Calculated properties

fcc Cu | SevenNet-l3i5 (machine-learned potential) | bulk elastic modulus: 155 GPa; vs lab value: bulk modulus = 137 GPa (fcc)
Ba2FeNbO6 (P4/mmm), P4/mmm configuration, 67% heteroatomic pairs | DFT-r2SCAN | unit-cell parameter a: 4.072 Å | unit-cell parameter c: 8.113 Å | density ρ: 6.413 g cm⁻³ | mean nearest-neighbour distance: 2.172 Å
SrSi2 (R-3m) | MACE-MPA-0 (machine-learned potential) | Hill shear modulus: 34.40 GPa | modulus of elasticity (Hill average): 85.85 GPa | elastic stiffness coefficient c11: 113.5 GPa | elastic stiffness coefficient c12: 44.16 GPa | elastic stiffness coefficient c13: 20.52 GPa | elastic stiffness coefficient c33: 114.8 GPa
2H-BaCoO3 (P63/mmc), +2% biaxial strain in the (0001) plane, other dimensions held | PBE+rVV10L | average DOS within approximately ±0.2 eV of the Fermi level: 0.480 states/eV per atom | spin polarization P close to the Fermi level: -96.97 % | largest local magnetic moment (spin contribution): 0.778 μ_B; vs lab value: BaCoO3 (P63/mmc): ordered moment = 0.53 μB (for Co, by neutron diffraction, on a powder)
K3Sb (P63/mmc), at 4 GPa | DFT-r2SCAN | calculated band gap: 1.11 eV; vs lab value: K3Sb (α, P63/mmc) at ambient pressure: band gap = 1.1 eV
wurtzite MgO (P63mc), +1.5% biaxial strain in the (0001) plane | DFT-PBE | unit-cell parameter a: 3.361 Å | unit-cell parameter c: 4.982 Å | density ρ: 2.746 g cm⁻³ | mean nearest-neighbour distance: 1.999 Å | shortest bond length from O to its first coordination sphere: 1.999 Å | longest O–neighbour distance in the first coordination sphere: 2.013 Å; vs lab value: unstrained MgO (periclase, Fm-3m): density = 3.6 g/cm³ (specific gravity)
Ni3Ag3Sn2 (Pm) | PET-OMat-S (machine-learned potential) | lowest Γ-point phonon frequency excluding acoustic modes (imaginary reported as negative): 44.92 cm-1
PbSi5N8 (Pm) | PET-OMAD-S+D3(BJ) (machine-learned potential) | Hill shear modulus: 86.79 GPa | modulus of elasticity (Hill average): 220.7 GPa | Poisson's ratio ν_H in the Hill approximation: 0.272 | longitudinal sound velocity v_l (polycrystalline): 7.530 km/s | polycrystalline transverse sound velocity: 4.216 km/s | elastic Debye temperature θ_D: 625.1 K
Ga5AlP6 (Cm), -2% strain applied along the [010] axis | DFT-PBE | CBM effective mass: 0.34 m_e
Sc3Y2AlN6 (P3m1) | B3LYP | calculated smallest valence-to-conduction band gap at the same k-point: 3.203 eV
FeSi-type RuSi (P2_13), -3% strain applied along the [111] axis | PET-OMat-S (machine-learned potential) | lowest Γ-point phonon frequency excluding acoustic modes (imaginary reported as negative): 125.7 cm-1
Y6InAlN8 (C2/m), +1.5% strain applied along the [100] axis | DFT-r2SCAN | total energy per atom referenced to zero strain: 2.985 meV per atom | stress along the uniaxial loading direction (positive for tension): 4.707 GPa
WSSe, sheet | LAK (remark: doubtful) | ionization energy: 5.22 eV
zinc-blende InP (F-43m), +1% equibiaxial strain in (001), other strain components zero | PBEsol+D3(BJ) | total energy per atom referenced to zero strain: 2.536 meV per atom | half-trace of the in-plane stress tensor (compression negative): 1.462 GPa
ZrSSe (P3m1) | PBE+D3(BJ) | calculated band gap: 0.42 eV; vs lab value: ZrSSe (P-3m1): band gap = 1.46 eV (single crystal, n-type, approximate)
Cu2PtNi (Cmmm) | PET-OMat-S (machine-learned potential) | bulk elastic modulus: 180 GPa
InBSb2 (P-4m2), +1% biaxial strain in the (001) plane | DFT-PBE (remark: doubtful) | average DOS within approximately ±0.2 eV of the Fermi level: 0.132 states/eV per atom
BaCaSn2O6 (Fm-3m) | DFT-PBE | formation energy per atom: -2.06 eV atom⁻¹
TaNbVN3 (P3m1) | PET-OMat-S (machine-learned potential) (remark: without LO-TO splitting) | top zone-centre optical mode: 637 cm-1
MgCuAsCl (I-4m2) | DFT-r2SCAN | average DOS within approximately ±0.2 eV of the Fermi level: 0.380 states/eV per atom
Ga2NAs (Cm), -0.5% biaxial strain in the (001) plane | DFT-PBEsol | mean atomic volume: 16.3 Å³/atom
HfNb2Mo3N6 (P3m1) | DFT-PBEsol | mean atomic volume: 10.3 Å³/atom
PbGeI4 (C2/m) | DFT-PBE | hole conductivity effective mass (directional harmonic mean): 0.703 m_e
CdHgZn2S4 (Cm), biaxial ε_∥ = -1%, (100) plane | DFT-PBEsol | longest Hg–neighbour distance in the first coordination sphere: 2.514 Å | lattice strain Δd/d_0 of the (100) planes: 0.779 %
AlInGa6P2As6 (Cm), [100]–[010] shear strain: +0.75% | RPBE | calculated smallest valence-to-conduction band gap at the same k-point: 0.880 eV
NbWS4 (P-6m2), +4.5% equibiaxial strain in (0001), other strain components zero | PBE+D3(BJ) | lowest Γ-point phonon frequency excluding acoustic modes (imaginary reported as negative): 22.48 cm-1
W2CoAl5 (P4/mmm), +0.5% strain applied along the [100] axis | LAK | average DOS within approximately ±0.2 eV of the Fermi level: 0.261 states/eV per atom | spin polarization P close to the Fermi level: -63.00 % | largest local magnetic moment (spin contribution): 1.842 μ_B
GdTeO3F (P-1) | PBE+U | mean atomic volume: 18.4 Å³/atom
GeSiO4 (P-421m), +1% uniaxial strain along [001] | HSE06@PBE | calculated smallest valence-to-conduction band gap at the same k-point: 4.838 eV
In4SbAs2P (P-42m), biaxial ε_∥ = -3%, (110) plane | GFN1-xTB (tight binding) | total energy per atom referenced to zero strain: -21.11 meV per atom | half-trace of the in-plane stress tensor (compression negative): 1.891 GPa
La2Rh2Li (P4/mbm) | PET-OMAD-S (machine-learned potential) (remark: without LO-TO splitting) | top zone-centre optical mode: 294 cm-1
Sn3SSe5 (P3m1), -4.5% strain applied along the [0001] axis | PET-OMat-S+D3(BJ) (machine-learned potential) | mean atomic volume: 24.3 Å³/atom